DFT results

Task: estimate the r2SCAN meta-GGA result for Lu₃Sc₂Te₇ in C2/m.
Answer: volume 29.5 Å³/atom

Q: What does r²SCAN+rVV10 give for Ta₃SeI₇ in P6₃mc?
A: The volume is 30.9 Å³/atom.

Task: estimate the r2SCAN meta-GGA result for HfMnCo₄ in F-43m.
Answer: volume 12.8 Å³/atom

Q: What does r2SCAN meta-GGA give for Re₂Fe₇ in P-3m1?
A: The volume is 12.5 Å³/atom.

Task: estimate the r2SCAN meta-GGA result for Bi₃SbS₆ in P2₁/m.
Answer: volume 26.9 Å³/atom

Task: estimate the r2SCAN meta-GGA result for W₂₄Mo₇Sb in Fm-3m.
Answer: volume 15.9 Å³/atom

Task: estimate the r²SCAN+rVV10 result for YAgSe2 in P212121.
Answer: volume 24.5 Å³/atom

Q: What does r²SCAN+D4 give for beta-TeO2 in Pbca?
A: The volume is 15.4 Å³/atom.
When it is measured, the volume is 15.36 Å³/atom (diffraction).

Task: estimate the r²SCANh result for Y17InIr6O36 in P1.
Answer: volume 13.6 Å³/atom

Q: What does r²SCANh give for BaMg₂₄Zn₇S₃₂ in P-43m?
A: The volume is 22.4 Å³/atom.

Task: estimate the r2SCAN meta-GGA result for Mn₃Ga₂O₈ in C2/m.
Answer: volume 10.8 Å³/atom

Task: estimate the r²SCAN+U result for Mg24ZnNi7O32 in Pm-3m.
Answer: volume 9.2 Å³/atom

Q: What does r2SCAN meta-GGA give for LiNO₃ in R-3c?
A: The volume is 9.4 Å³/atom.

Q: What does HSE06 hybrid DFT give for Gd₁₅Cu₁₆SbO₄₈ in Cm?
A: The volume is 11.0 Å³/atom.

Task: estimate the r²SCAN+rVV10 result for K₂Pb₂O₃ in I2₁3.
Answer: volume 20.8 Å³/atom
Experimentally, it has a volume of 21.31 Å³/atom (diffraction).

Task: estimate the r2SCAN meta-GGA result for UCoAl₄ in P-62m.
Answer: volume 16.5 Å³/atom
As measured, UCoAl4 (P-62m) has a volume of 16.61 Å³/atom (293 K, diffraction).

Q: What does r2SCAN meta-GGA give for Li2Ag6Al in P42/mnm?
A: The volume is 16.2 Å³/atom.

Q: What does r2SCAN meta-GGA give for LuNiO3 in Pnma?
A: The volume is 10.2 Å³/atom.
Experiment gives LuNiO3 (P21/c) a volume of 10.31 Å³/atom (diffraction).

Task: estimate the r2SCAN meta-GGA result for Cd₂SeS in I-42d.
Answer: volume 27.0 Å³/atom

Task: estimate the r²SCAN+U result for MgMn₂Mo₃O₁₂ in P2/c.
Answer: volume 11.3 Å³/atom

Task: estimate the r²SCAN+U result for Cu2O in Pn-3m (no spin).
Answer: volume 12.8 Å³/atom
As measured, Cu2O (Pn-3m) has a volume of 12.96 Å³/atom (diffraction).

Task: estimate the r2SCAN meta-GGA result for CoPd7Si8 in P-1.
Answer: volume 14.3 Å³/atom

Q: What does r²SCAN+U give for Ga7Ti8VF48 in P-1?
A: The volume is 12.6 Å³/atom.

Q: What does r2SCAN meta-GGA give for LaMg₂Si₂ in P4/mmm?
A: The volume is 21.6 Å³/atom.